Calculated properties

formula & symmetry & case & functional & remark & result & measured \\
\hline
Ge1 Mg2 O4 & Imma, No. 74 & uniaxial [001] strain of +1% & r²SCAN & - & theoretical smallest direct gap 3.800 eV & Ge1 Mg2 O4 (spinel, Fd-3m): optical gap 5.1 eV (film, spectroscopic ellipsometry) \\
hexagonal Ni3Sn & - & - & WC & - & density of electronic states g(E) within roughly 0.4 eV on either side of the Fermi level 0.823 states/eV per atom & - \\
Cd5Se3Te2 & Imm2 & +0.8% biaxial strain in the (010) plane & PET-OMAD-S+D3(BJ) (machine-learned potential) & - & V/N 30 A^3/atom & - \\
LaCuSe2 & R-3m & - & SCAN & doubtful: it includes the strain energy of another functional's geometry & formation energy from the elements -1.3 eV atom⁻¹ & - \\
LaRu2Ga2C & P4/mmm & - & PET-OMAD-S (machine-learned potential) & - & elastic stiffness constant C44 61.96 GPa; Hill-averaged Poisson ratio 0.268; isotropic aggregate VP 5.387 km s⁻¹; transverse sound velocity vt of the polycrystalline aggregate 3.033 km s⁻¹; ΘD (elastic) 401.6 K & - \\
Bi1 In1 O3 & Pnma, No. 62 & - & LDA & - & V/N 14 A^3/atom & volume 13.99 Å³/atom (diffraction) \\
Ag2 Al2 La1 & I4/mmm, No. 139 & uniaxial [110] strain of +2% & r²SCAN & - & ⟨ε⊥⟩ -0.670 % & - \\
Ga3 In2 P3 Se2 Te1 & Pmm2, No. 25 & - & r²SCAN & - & formation energy from the elements -0.5 eV atom⁻¹ & - \\
Mo1 N2 Ti1 & P-6, No. 174 & - & r²SCAN & - & formation energy from the elements -1.2 eV atom⁻¹ & - \\
Ru1 W3 & Immm, No. 71 & - & LDA & doubtful: it includes the strain energy of another functional's geometry & formation energy from the elements 0.2 eV atom⁻¹ & - \\
Mg1 Se2 Te4 Zn5 & P3m1, No. 156 & - & r²SCAN & - & electron band mass 0.18 m₀ & - \\
Al1 In1 O3 & R3c, No. 161 & - & PET-OMat-S (machine-learned potential) & without LO-TO splitting & maximum zone-center phonon frequency (no LO-TO splitting) 656 1/cm & - \\
Al4 Ga2 Sr1 & Cmmm, No. 65 & - & PET-OMAD-S (machine-learned potential) & without LO-TO splitting & maximum zone-center phonon frequency (no LO-TO splitting) 283 1/cm & - \\
K1 Se1 Te1 Y1 & R3m, No. 160 & - & LDA & - & theoretical smallest direct gap 2.139 eV & - \\
Au1 Ta4 & Fmmm, No. 69 & -3% (010) biaxial strain, out-of-plane dimension fixed & r2SCAN+SOC & - & density of electronic states g(E) within roughly 0.2 eV on either side of the Fermi level 0.816 states/eV per atom & - \\
O8 Se1 Te3 & Pm, No. 6 & - & GGA-PBEsol & doubtful: it includes the strain energy of another functional's geometry & mixing energy relative to SeO2 and TeO2 in the Pmc21 structure 0.438 meV per atom & - \\